DFT results

Ga2NP in P-4m2, neutral Ga vacancy (next to 4 P), 32-atom cell, from the pure elements; DFT (PBEsol) (remark: doubtful); formation energy: 2.5 eV
Rb4SSe (11-20) in R-3m, rhombohedral, 11.0 Å film; PBEsol+D3(BJ) (remark: doubtful: it includes the strain energy of another functional's geometry); surface energy: 0.4 J/m²
Al2Co5Ti3 (110) in P4/mmm, tetragonal, 8.2 Å film; SevenNet-0 (machine-learned potential); surface energy: 1.5 J/m²
K2O4U (001) in I4/mmm, tetragonal, 13.2 Å film; HSE06 hybrid DFT; theoretical band gap: 4.0 eV
Cr2ScTe4 in C2/m, monoclinic; HSE12s; theoretical band gap: 0.0 eV
BeCd3S2Te2 (11-20) in R3m, rhombohedral, 6.3 Å film; DFT (PBEsol); ionization potential: 5.6 eV
BaCu2Se4Sn in Ama2, orthorhombic; r2SCAN meta-GGA; lattice constant a: 11.08 Å; lattice constant b: 11.36 Å; lattice constant c: 6.788 Å [lab value: a = 11.121, b = 11.237, c = 6.753 Å (298 K, diffraction, on the paper's own axes)]
Al4GaY5 (110) in P4/mmm, tetragonal, 10.1 Å film; HSE12s; work function: 3.3 eV
Bi2Te3 in Pnma, orthorhombic; rVV10; hole mass (harmonic mean over directions): 0.160 m_e [lab value: Bi2Te3 (R-3m): hole mass = 0.21 m_e (300 K)]
Au3Sb2 in R-3m, (11-20) surface, 7.9 Å film; r2SCAN meta-GGA; density of states within about 0.2 eV of the Fermi level: 0.514 states/eV per atom
Cd4GeO8Si in P2/m, monoclinic, V_O[0] defect (next to 1 Si), 28-atom cell, from the pure elements; HSE06 hybrid DFT (remark: doubtful: it includes the strain energy of another functional's geometry); formation energy: 4.1 eV
2H-WTe2 in P63/mmc; r2SCAN+rVV10; theoretical band gap: 1.0 eV [lab value: WTe2 (1T', 6-layer polytype): band gap = 0.06 eV (quantum spin Hall monolayer on bilayer graphene/6H-SiC, ARPES)]